First-principles data

PBEsol gives Y4Te3Se2S2 (space group C2) an electron band mass of 0.39 m₀. Experiment gives unstrained CuAlO2 (P63/mmc) a volume of 9.99 Å³/atom (diffraction). rigid-ion Morse (force field) gives 2H-CuAlO₂ ((101̄0)-plane biaxial strain: +0.8%) a V/N of 10 Å3/atom.